Computed values

Measurements on CrSi2 (P6222) find a highest zone-centre phonon of 456 cm⁻¹ (the highest Raman-active mode, at 295 K, by Raman spectroscopy, on a single crystal). We ran DFT-PBE on hexagonal chromium disilicide (under uniaxial strain of +1.2% in the [0001] direction) (remark: without LO-TO splitting) and found that its top zone-centre optical mode is 458 1/cm.
When Hg5Se2Te3 in R3m (+1% biaxial strain in the (001) plane) is calculated with Stillinger-Weber (force field) (remark: without LO-TO splitting), the top zone-centre optical mode is 202 1/cm.
We ran DFT-PBE on BaCaMn2O6 in P4/mmm (remark: not the ground state; without LO-TO splitting) and found that its top zone-centre optical mode is 638 1/cm.
Experiment gives Si0.5Ge0.5 (diamond-type random alloy, Fd-3m) a highest zone-centre phonon of 490 cm⁻¹ (film, 300 K, Raman scattering). We ran DFT-PBEsol on SiGe in P3m1 (at 2 GPa) (remark: without LO-TO splitting) and found that its top zone-centre optical mode is 492 1/cm.
When Ni<sub>2</sub>GaBi in No. 31 is calculated with MACE-MPA-0 (machine-learned potential) (remark: without LO-TO splitting), the top zone-centre optical mode is 217 1/cm.
Measurements on RbBr (Fm-3m) find a highest zone-centre phonon of 88 cm⁻¹ (film, far-infrared transmission). When CsCl-type rubidium bromide in No. 221 is calculated with DFT-PBE (remark: without LO-TO splitting), the top zone-centre optical mode is 62 1/cm.
When Cs2Sr2Cl3Br3 in P-4m2 is calculated with PET-OMAD-S (machine-learned potential) (remark: without LO-TO splitting), the top zone-centre optical mode is 251 1/cm.
When Hf<sub>3</sub>NbO<sub>8</sub> in No. 121 is calculated with DFT-PBE (remark: without LO-TO splitting), the top zone-centre optical mode is 682 1/cm.
We ran MACE-MPA-0 (machine-learned potential) on RePdAgIn in No. 216 (remark: without LO-TO splitting) and found that its top zone-centre optical mode is 164 1/cm.
When EuSrSe<sub>2</sub> in No. 123 is calculated with SevenNet-0 (machine-learned potential) (remark: without LO-TO splitting), the top zone-centre optical mode is 132 1/cm.
We ran PET-OMat-S (machine-learned potential) on hexagonal cadmium selenide (sheared by +1.5% between the [11-20] and [1-100] axes) (remark: without LO-TO splitting) and found that its top zone-centre optical mode is 174 1/cm.
We ran PBE+D3 on wurtzite magnesium telluride in No. 186 (under uniaxial strain of +2.4% in the [0001] direction) (remark: without LO-TO splitting) and found that its top zone-centre optical mode is 264 1/cm.
We ran rev-vdW-DF2 on TiB<sub>2</sub> (titanium diboride) in No. 191 (keeping the HfB<sub>2</sub> lattice) (remark: without LO-TO splitting) and found that its top zone-centre optical mode is 751 1/cm.
We ran MACE-MPA-0 (machine-learned potential) on HfTa<sub>2</sub>C<sub>2</sub>Si in No. 164 (remark: without LO-TO splitting) and found that its top zone-centre optical mode is 531 1/cm.
When the cesium bismuth niobium oxide CsBiNb2O7 in P4/mmm is calculated with MACE-MPA-0 (machine-learned potential) (remark: without LO-TO splitting), the top zone-centre optical mode is 874 1/cm.
We ran DFT (LDA) on AgCuS (silver copper sulfide) in No. 63 (remark: doubtful: it relaxed to a cell whose proportions differ from the given one's by over 8%; without LO-TO splitting) and found that its top zone-centre optical mode is 331 1/cm.
When C11b niobium disilicide is calculated with DFT (LDA) (remark: without LO-TO splitting), the top zone-centre optical mode is 332 1/cm.
We ran SevenNet-0 (machine-learned potential) on L10 FePt in P4/mmm (-0.8% biaxial strain in the (001) plane) (remark: without LO-TO splitting) and found that its top zone-centre optical mode is 137 1/cm.
When WMo in No. 67 is calculated with DFT-r2SCAN (remark: without LO-TO splitting), the top zone-centre optical mode is 257 1/cm.
We ran DFT-PBE on LiMg6GaO8 in P4/mmm (+2% uniaxial strain along [110], other dimensions held) (remark: without LO-TO splitting) and found that its top zone-centre optical mode is 635 1/cm.
When HfTiS4 in P2/m (+1.5% shear strain between [010] and [001]) is calculated with rev-vdW-DF2 (remark: without LO-TO splitting), the top zone-centre optical mode is 346 1/cm.
When AuBi<sub>4</sub> in No. 68 is calculated with PET-MAD-S 1.6 (machine-learned potential) (remark: without LO-TO splitting), the top zone-centre optical mode is 100 1/cm.
When Sn<sub>2</sub>SSe in No. 166 ((11-20) plane strained biaxially by -1.5%) is calculated with PET-OMat-S (machine-learned potential) (remark: without LO-TO splitting), the top zone-centre optical mode is 176 1/cm.
We ran MACE-MPA-0 (machine-learned potential) on PdCu3As2 in P-4m2 (remark: without LO-TO splitting) and found that its top zone-centre optical mode is 196 1/cm.